DFT results

Calculations on NiPdO(PO4) [C2/c] with r2SCAN+U yield an average volume per atom of 11.3 Å³/atom.
With GGA-PBE, we obtain for the rubidium copper oxide RbCuO [I4/mmm] an average volume per atom of 22.8 Å³/atom. As measured, it has a volume of 22.04 Å³/atom (diffraction).
Calculations on the rubidium manganese chromium sulfide RbMn3CrS4 [P2] with r²SCAN yield an average volume per atom of 25.3 Å³/atom.
Calculations on the sodium strontium aluminum phosphide Na3Sr3AlP4 [P63mc] with r2SCAN+rVV10 yield an average volume per atom of 25.3 Å³/atom.
Calculations on AgTaSiO5 [C2/c] with GGA-PBE yield an average volume per atom of 13.1 Å³/atom.
Calculations on the manganese oxide Mn2O3 [Pmmn] with r2SCAN+U yield an average volume per atom of 10.9 Å³/atom. Experimentally, Mn2O3 (Ia-3) has a volume of 10.45 Å³/atom (diffraction).
With r²SCAN, we obtain for NiAs-type PtBi [P63/mmc] an average volume per atom of 23.0 Å³/atom. As measured, it has a volume of 22.13 Å³/atom (diffraction).
Calculations on Si2As4O9F2 [C2] with GGA-PBE yield an average volume per atom of 18.4 Å³/atom.
With r²SCAN, we obtain for intermetallic GdMg4Tl3 [Amm2] an average volume per atom of 24.8 Å³/atom.
Calculations on the titanium hydride Ti4H5 [R-3m] with r²SCAN yield an average volume per atom of 9.1 Å³/atom.
Calculations on ErSI [Pmmn] with rev-vdW-DF2 yield an average volume per atom of 33.0 Å³/atom.
Calculations on Pr10Si6O20(CN2)N4 [P1] with r²SCAN yield an average volume per atom of 13.8 Å³/atom.
Calculations on the neodymium lead antimonide NdPb4Sb4 [P3m1] with r2SCAN+rVV10 yield an average volume per atom of 32.8 Å³/atom.
Calculations on LiRhPtGa [F-43m] with r²SCAN yield an average volume per atom of 13.0 Å³/atom.
With r²SCAN, we obtain for the palladium indium arsenide Pd5InAs [P4/mmm] an average volume per atom of 16.2 Å³/atom.
Calculations on K2C2O5 [Pmc21] with r²SCAN yield an average volume per atom of 14.1 Å³/atom.
Calculations on the calcium iridium germanide CaIr4Ge4 [I422] with r²SCAN yield an average volume per atom of 18.6 Å³/atom.
With r²SCAN, we obtain for Rb3CdAsBr2 [R3m] an average volume per atom of 36.8 Å³/atom.
Calculations on LiYSe2 [R-3m] with HSE06 yield an average volume per atom of 23.0 Å³/atom.
Calculations on the nickel tin nitride Ni3SnN [Pm-3m] with r²SCAN yield an average volume per atom of 11.6 Å³/atom.
Calculations on the sodium manganese vanadium oxide Na2MnVO4 [Pc] with r²SCAN yield an average volume per atom of 13.9 Å³/atom.
Calculations on the strontium silicide SrSi2 [P-3m1] with r²SCAN yield an average volume per atom of 23.5 Å³/atom. Experiment gives SrSi2 (P4332) a volume of 23.26 Å³/atom (diffraction).
With r²SCAN, we obtain for the titanium antimonide Ti2Sb [I4/mmm] an average volume per atom of 18.9 Å³/atom.
Calculations on B2O3-II with GGA-PBE yield an average volume per atom of 7.7 Å³/atom. Experimentally, B2O3 (P3121) has a volume of 9.05 Å³/atom (diffraction).